rSCAN run on ordered GaTe0.5Se0.25S0.25, two-dimensional (2D) nanosheet (remark: doubtful) finished: conduction band minimum below the vacuum level = 3.97 eV
r2SCAN run on (11-20)-oriented trigonal BaMg2P2 surface in P-3m1, No. 164, slab thickness = 13.2 Å finished: conduction band minimum below the vacuum level = 2.47 eV
PBE+D3(BJ) run on monoclinic NaBiCl4 in C2/m, No. 12, two-dimensional (2D) nanosheet, 2L finished: conduction band minimum below the vacuum level = 4.75 eV
HSE06@PBE run on trigonal ordered GaSe0.5S0.5 in P3m1, No. 156, two-dimensional (2D) nanosheet, 3L (remark: doubtful) finished: conduction band minimum below the vacuum level = 3.79 eV
rSCAN run on monoclinic HfSSe in P2_1/m, No. 11, two-dimensional (2D) nanosheet, 2L finished: conduction band minimum below the vacuum level = 5.08 eV
LDA run on GaAs, (10-10) film, about 10 Å thick, with P for the outermost As finished: conduction band minimum below the vacuum level = 4.40 eV
HSE06@PBE run on (001)-oriented orthorhombic HfO2 surface in Pbca, No. 61, slab thickness = 5.0 Å finished: conduction band minimum below the vacuum level = 3.56 eV; vs expt.: HfO2 (phase not stated): electron affinity 2.5 eV
PBEsol run on BAlP2 in R3m, (11-20) surface, 5.3 Å film finished: conduction band minimum below the vacuum level = 4.03 eV
PBEsol run on (100)-oriented tetragonal ScTaO4 surface in I-4m2, No. 119, slab thickness = 3.9 Å finished: conduction band minimum below the vacuum level = 3.23 eV
PBE+D4 run on InAl4P3As2 in Cm, (010) surface, 4.0 Å film finished: conduction band minimum below the vacuum level = 3.83 eV
r2SCAN+rVV10 run on rhombohedral ZrSSe in R3m, No. 160, two-dimensional (2D) nanosheet, number of layers: 1 (remark: doubtful) finished: conduction band minimum below the vacuum level = 5.62 eV
HSE06@PBE run on Ge2Si in P3m1, (11-20) surface, 7.9 Å film, hydrogen-capped finished: conduction band minimum below the vacuum level = 3.07 eV
PBEsol run on (10-10)-oriented wurtzite CdS surface in P6_3mc, No. 186, slab thickness = 3.6 Å finished: conduction band minimum below the vacuum level = 3.79 eV; vs expt.: CdS (P63mc): electron affinity 4.8 eV (single crystal, photoemission)
LDA run on rhombohedral MnBi2Te4 in R-3m, No. 166, two-dimensional (2D) nanosheet, number of layers: 1 finished: conduction band minimum below the vacuum level = 4.19 eV
HSE06 run on (11-20)-oriented trigonal ordered In0.5Ga0.5Sb surface in P3m1, No. 156, slab thickness = 11.1 Å finished: conduction band minimum below the vacuum level = 3.66 eV
PBE+D3(BJ) run on ordered Al0.25Ga0.75Se0.5S0.5, two-dimensional (2D) nanosheet (remark: doubtful) finished: conduction band minimum below the vacuum level = 3.65 eV